According to HSE06@PBE, zinc-blende AlAs (space group F-43m) has a theoretical smallest direct gap of 2.756 eV. In the lab, AlAs (F-43m) shows a smallest direct gap of 3.13 eV (Gamma-Gamma). According to DFT (PBEsol), TaReMoP₃ (tantalum rhenium molybdenum phosphide) (space group P6̄) has an incompressibility of 242 GPa. According to DFT (PBE), cubic BAs has a hole effective mass (harmonic mean over directions) of 0.231 mₑ, a shear modulus (VRH average) of 125.0 GPa, a polycrystalline Young's modulus (Hill) of 285.0 GPa, a c11 of 266.6 GPa, a c12 of 64.49 GPa and a c44 of 144.2 GPa. Measurements on it find a shear modulus of 128 GPa (cubic), a Young's modulus of 388 GPa (cubic, single crystal), a C11 of 285 GPa (zinc blende, single crystal, surface acoustic waves and picosecond ultrasonics), a C12 of 76 GPa (single crystal, 295 K, picosecond interferometry) and a C44 of 149 GPa (zinc blende, single crystal, 300 K, picosecond ultrasonics with literature bulk modulus). At the revPBE level, Rb₄Br₃F (space group Pm3̄m) (remark: doubtful) shows a hole effective mass (harmonic mean over directions) of 6.293 mₑ. At the DFT (PBE) level, beta-SrSi2 (space group I41/amd) shows an atomic volume of 23.0 A^3/atom. In the lab, it shows a volume of 22.63 Å³/atom (diffraction). According to PET-OMAD-S (machine-learned potential), the Au-In compound AuIn₂ (space group Fm3̄m) has a shear modulus (VRH average) of 15.24 GPa, a polycrystalline Young's modulus (Hill) of 42.52 GPa, a c11 of 85.29 GPa, a c12 of 58.81 GPa, a c44 of 16.73 GPa and a Poisson's ratio from the Hill-averaged bulk and shear moduli of 0.395. At the DFT (PBEsol) level, Ga₂AlAs₃ (gallium aluminum arsenide) (space group I4̄m2) ([100] axis strained uniaxially by +1.5%) shows an atomic volume of 23.2 A^3/atom. According to DFT-LDA, LuNbO₄ (lutetium niobium oxide) (space group I4₁/amd) has a formation energy from the elements of -3.39 eV/atom. At the DFT (PBEsol) level, Cu₃ScGa₂O₆ (copper scandium gallium oxide) (space group C2/m) shows a mean interatomic distance between gallium and its 6 nearest neighbouring atoms of 2.000 Å and a mean interatomic distance between scandium and its 6 nearest neighbouring atoms of 2.108 Å. According to DFT (PBE), the Ti-Al compound TiAl (space group P6̄m2) (1:1 superlattice) has an electronic density of states near the Fermi level (within about 0.4 eV) of 1.106 states/eV per atom and a largest local magnetic moment (spin contribution) of 0.000 μ_B. According to DFT (PBEsol), wurtzite ZnO (space group P63mc) (at 2 GPa) has a change in cell volume of -1.309 %. According to r2SCAN meta-GGA, Cd₂BeSeTe₂ (space group I4̄m2) has a CBM effective mass of 0.14 mₑ. According to DFT (PBEsol), the Ti-Cd compound TiCd (space group P4/nmm) ((001)-plane biaxial strain: +3%, cell clamped out of plane) has a theoretical band gap of 0.00 eV. According to DFT (PBEsol), akimotoite (MgSiO3) (space group R-3) (at 6 GPa) has a change in cell volume of -2.777 %. At the PET-OMat-S (machine-learned potential) level, In₂BP₃ (space group I4̄m2) shows a c44 of 45.29 GPa, a Poisson's ratio from the Hill-averaged bulk and shear moduli of 0.292, an estimated Vickers hardness (empirical correlation) of 5.751 GPa, a speed of sound (longitudinal, polycrystalline) of 5.395 km/s, a transverse acoustic velocity vT in polycrystalline form of 2.922 km/s and a Debye temperature (elastic) of 353.7 K. According to DFT (PBEsol), ScInN₂ (scandium indium nitride) (space group R3̄m) has a lattice constant a of 3.250 Å, a c lattice constant of 15.56 Å, a ρ of 6.575 g/cm³, a mean nearest-neighbour distance of 2.261 Å, a shortest N–neighbor distance in the first coordination shell of 2.241 Å and a maximum distance from N to its first-shell neighbors of 2.321 Å.